We ran PW91 on Mo2Pt3 (P-3m1) and found that its N(E) within ~0.2 eV of EF is 1.259 states/eV per atom. We ran revTPSS on a 2D form of ordered Sc2Se1.5Te1.5 and found that its ionization energy is 5.5 eV. When Ru3HgC (Pm-3m) (ε_[110] = -3%, uniaxial) is calculated with DFT (PBE) (remark: doubtful), the spin polarization near the Fermi level is -21.84 % and the maximum atom-resolved spin moment is 0.172 Bohr magnetons. We ran DFT (r2SCAN) on MoTiC2 (P-6m2) and found that its N(E) within ~0.2 eV of EF is 0.386 states/eV per atom and its ⟨vF⟩ is 5.974 10⁵ m/s. We ran DFT (PBEsol) on Hf3NbO8 (Pm-3m) (+3% biaxial strain in the (001) plane) and found that its volume per atom is 11 Å³ per atom. When W6PtAl (Pm-3) is calculated with PET-OMat-S (machine-learned potential), the K0 is 254 GPa. When GaAlNAs (P3m1) is calculated with DFT-LDA, the N(E) within ~0.2 eV of EF is 0.149 states/eV per atom. We ran PET-OMAD-S (machine-learned potential) on PbSi3C4 (Amm2) (Imm2 order) and found that its E − E(Amm2 ordering) is 0.654 meV per atom. When NbWMoSi6 (Imm2) (at 4 GPa) is calculated with DFT (r2SCAN), the N(E) within ~0.2 eV of EF is 0.231 states/eV per atom. We ran PET-OMat-S (machine-learned potential) on half-Heusler titanium cobalt antimonide (under biaxial strain of +1.2% in the (111) plane) and found that its strain energy per atom is 3.391 meV per atom and its ⟨σ∥⟩ (tension positive) is 2.652 GPa. When AuPb2Ga2 (Aea2) is calculated with SevenNet-0 (machine-learned potential) (remark: without LO-TO splitting), the maximum zone-center phonon frequency (no LO-TO splitting) is 140 cm-1. We ran HSE03 on Cd3Zn3C2Te2 (Cmm2) and found that its computed band-gap energy is 0.0 eV. When ZrMnAuIn (P4mm) (+3% biaxial strain in the (110) plane) is calculated with PW91, the N(E) within ~0.2 eV of EF is 0.765 states/eV per atom, the ⟨vF⟩ is 3.481 10⁵ m/s, the spin polarization near the Fermi level is -47.27 % and the maximum atom-resolved spin moment is 3.380 Bohr magnetons. When VFe3N (P4/mmm) (under biaxial strain of -0.5% in the (110) plane) is calculated with DFT (PBEsol) (remark: doubtful), the N(E) within ~0.2 eV of EF is 0.942 states/eV per atom, the spin polarization near the Fermi level is -5.70 %, the maximum atom-resolved spin moment is 2.220 Bohr magnetons, the strain energy per atom is 0.814 meV per atom and the ⟨σ∥⟩ (tension positive) is -2.598 GPa. When cubic Laves phase CaPd2 is calculated with PET-OMat-S (machine-learned potential), the lowest q = 0 optical phonon frequency ν_opt (minus sign if imaginary) is 64.27 cm-1. We ran PET-OMat-S (machine-learned potential) on a 2D form of diantimony trisulfide (Sb2S3) (isotropic in-plane strain of -1%) (remark: without LO-TO splitting) and found that its maximum zone-center phonon frequency (no LO-TO splitting) is 288 cm-1. We ran MS2 on gamma′-Ni3Ga and found that its magnetic moment per atom is 0.3 μB per atom. As measured, Ni3Ga (Pm-3m) has a saturation moment per atom of 0.029 μB (doped with 0.1 at.% Fe; printed per Fe atom, magnetization). We ran DFT-LDA on dicesium oxide (Cs2O) (R-3m) (remark: doubtful: it relaxed to a cell whose proportions differ from the given one's by over 8%) and found that its volume per atom is 30 Å³ per atom. Measurements on Cs2O (R-3m) find a volume of 33.10 Å³/atom (diffraction). When YScTaNbO8 (P2) (ε_[001] = -2.4%, uniaxial) is calculated with DFT (r2SCAN), the longest O–X distance (X = first-shell neighbor) is 2.483 Å and the avg. transverse strain εT is 0.764 %. We ran PW91 on ordered Hf0.25Zr0.25Ti0.5N (Pmmm) and found that its N(E) within ~0.2 eV of EF is 0.397 states/eV per atom. We ran SevenNet-l3i5 (machine-learned potential) on Li2Pd3SO8 (R-3m) (remark: without LO-TO splitting) and found that its maximum zone-center phonon frequency (no LO-TO splitting) is 644 cm-1. When 3R-MoSSe (R3m) is calculated with GFN1-xTB (tight binding) (remark: doubtful: it relaxed to a cell whose proportions differ from the given one's by over 8%), the computed band-gap energy is 1.0 eV. Experimentally, MoSSe (P3m1) has an optical gap of 1.68 eV (film, 1 layer, photoluminescence). We ran PET-OMAD-S (machine-learned potential) on niobium monophosphide (NbP) (P-6m2) and found that its C44 is 170.4 GPa. When BaSnS2 (R-3m) is calculated with DFT (PBE), the E_form is -1.3 eV/atom.